Task: estimate the HSE06 hybrid DFT result for a 2D slab of rhombohedral BiSbSTe2 (space group R3m) (1 ML).
Answer: calculated smallest direct gap 1.302 eV

Q: What does revTPSS give for a (11-20) slab of hexagonal Mg4SSe3 (space group P-6m2) (11.1-Å-thick slab)?
A: The electron affinity is 2.85 eV.

Task: estimate the DFT-LDA result for Ge substituting for Si (next to 3 Co, 1 Ni and 6 Si) in Co2NiSi6 (space group P-3m1) (4.17% Ge).
Answer: density of states within about 0.4 eV of the Fermi level 0.230 states/eV per atom

Q: What does AM05 give for orthorhombic SnGeTi2O8 (space group Pmmm)?
A: The volume is 10.8 Å³/atom.

Q: What does PBE+D3(BJ) give for monoclinic hafnium zirconium titanium sulfide (Hf2ZrTiS8) (space group C2/m)?
A: The mean electron mass is 0.62 m_e.

Task: estimate the DFT (PBE) result for a (100) slab of tetragonal rutile tin(IV) oxide (9.7-Å-thick slab).
Answer: surface energy 1.08 J/m2

Task: estimate the DFT (PBEsol) result for a (010) slab of orthorhombic rhodium iridium oxide (RhIrO4) (space group Cmmm) (9.5-Å-thick slab).
Answer: surface energy 1.36 J/m2

Q: What does HSE06 hybrid DFT give for cubic magnesium cadmium gallium oxide (MgCdGa4O8) (space group F-43m)?
A: The calculated band gap is 4.00 eV.

Task: estimate the DFT (PBEsol) result for boron incorporated on the carbon sublattice (next to 1 Si) in trigonal Pt2Si3C3Sn2 (space group P3m1) (1/12 substitution).
Answer: substitution energy 0.38 eV

Q: What does DFT (PBE) give for a neutral silver vacancy defect in rhombohedral rhenium silver chloride (ReAg2Cl6) (space group R-3) (periodic cell with 36 atoms) (remark: not the ground state)?
A: The net spin moment of the cell is 11 μB and the largest spin moment on one atom is 2.363 μB.

Q: What does DFT-LDA give for orthorhombic tungsten molybdenum oxide (WMoO6) (space group Pmn21)?
A: The mean electron mass is 0.75 m_e.

Task: estimate the r2SCAN+rVV10 result for sulfur incorporated on the carbon sublattice in B1 vanadium(IV) carbide (1/16 substitution) (remark: doubtful: it includes the strain energy of another functional's geometry).
Answer: substitution energy 0.26 eV

Q: What does r2SCAN meta-GGA give for a slab cut parallel to the (110) plane of Hf-Cd compound HfCd (thickness ≈ 9 Å, indexed as {100} in the underlying cubic cell)?
A: The density of states within about 0.2 eV of the Fermi level is 0.754 states/eV per atom.

Q: What does DFT (PBE) give for Fe substituting for Mn in L12 MnNi3 (space group Pm-3m) (1 in 8)?
A: The lattice constant a is 3.566 Å, the mean distance from the doped site to its 12 nearest neighbours is 2.505 Å and the change in volume per atom is -0.024 %.

Q: What does DFT (PBEsol) give for zircon-type yttrium vanadate?
A: The lattice constant a is 7.099 Å, the lattice constant c is 6.234 Å, the density is 4.310 g/cm³, the mean distance to the nearest neighbour is 1.804 Å and the shortest distance between two atoms is 1.708 Å.
In experiments on it, a = 7.119, c = 6.29 Å (single crystal, 300 K) and the density is 4.23 g/cm³ (single crystal, 300 K).

Task: estimate the DFT (PBE) result for a (11-20) slab of trigonal Hg2SSe (space group P3m1) (8.5-Å-thick slab).
Answer: calculated band gap 0.95 eV

Q: What does DFT (PBEsol) give for Sb substituting for S (site 3 of 4) in HgZn3S4 (space group Pm) (under +2% of biaxial strain in the (010) plane ({11-20} on the underlying hexagonal axes), 1 in 16)?
A: The calculated widest gap near the Fermi level is 0.724 eV and the calculated gap between filled and empty levels is 0.000 eV.

Q: What does DFT (PBE) give for a (111) slab of cubic elemental iron (Fe) (space group Fm-3m) (9.8-Å-thick slab) (remark: doubtful: it includes the strain energy of another functional's geometry)?
A: The surface energy is 2.76 J/m2.
When Fe (δ, Im-3m) is measured, the mean surface energy is 2.22 J/m² (high temperature, near melting point).

Q: What does HSEsol give for a (10-10) slab of 2H-carborundum (8.0-Å-thick slab passivated with hydrogen)?
A: The ionization energy is 5.63 eV.

Q: What does PET-OMAD-S (machine-learned potential) give for a (100) slab of orthorhombic tungsten ruthenium oxide (WRuO4) (space group Cmmm) (13.5-Å-thick slab)?
A: The surface energy is 1.42 J/m2.

Q: What does DFT-LDA give for phosphorus incorporated on the tellurium sublattice in CdI2-type rhodium ditelluride (1/18 substitution) (remark: doubtful: it includes the strain energy of another functional's geometry)?
A: The substitution energy is 0.54 eV.

Q: What does AM05 give for cubic carbon (C) (space group Fd-3m)?
A: The volume is 5.6 Å³/atom.
When it is measured, the volume is 5.67 Å³/atom (diffraction).

Task: estimate the DFT (PBE) result for a (100) slab of orthorhombic titanium monosilicide (TiSi) (space group Cmmm) (3.6-Å-thick slab).
Answer: work function 3.70 eV

Task: estimate the WC result for rhombohedral Sn2GeSi3N8 (space group R3m).
Answer: calculated band gap 1.45 eV

Q: What does HSE06 hybrid DFT give for a 2D slab of rhombohedral In2TeSe (space group R3m) (2L)?
A: The calculated band gap is 1.45 eV.

Q: What does PBE+D3(BJ) give for a 2D slab of CdI2-type stannic selenide (5L)?
A: The ionization energy is 5.82 eV.

Task: estimate the PBE+D3(BJ) result for a (110) slab of aluminium arsenide (AlAs) (8.0-Å-thick slab).
Answer: electron affinity 4.21 eV
As measured, AlAs (zincblende, F-43m) has an electron affinity of 3.5 eV (298 K).

Q: What does LDA+SOC give for monoclinic NbVW2S7Se (space group Pm) (remark: doubtful)?
A: The density of states within about 0.4 eV of the Fermi level is 0.459 states/eV per atom.

Task: estimate the DFT (PBEsol) result for the (11-20) surface of Sn2SSe (space group R-3m) (4.1 Å film).
Answer: electron affinity 3.64 eV

Task: estimate the DFT-LDA result for a (010) slab of monoclinic yttrium scandium nitride (YScN2) (space group C2/m) (8.3-Å-thick slab) (remark: doubtful: it includes the strain energy of another functional's geometry).
Answer: surface energy 2.73 J/m2

Task: estimate the DFT-LDA result for a 2D slab of rhombohedral tungsten(IV) sulfide (1 ML).
Answer: ionization energy 5.67 eV
In experiments on WS2 (R3m), the ionisation energy is 5.74 eV (film, 1 layer).

Q: What does HSE06@PBE give for cubic HfNF (space group F-43m)?
A: The calculated band gap is 5.52 eV.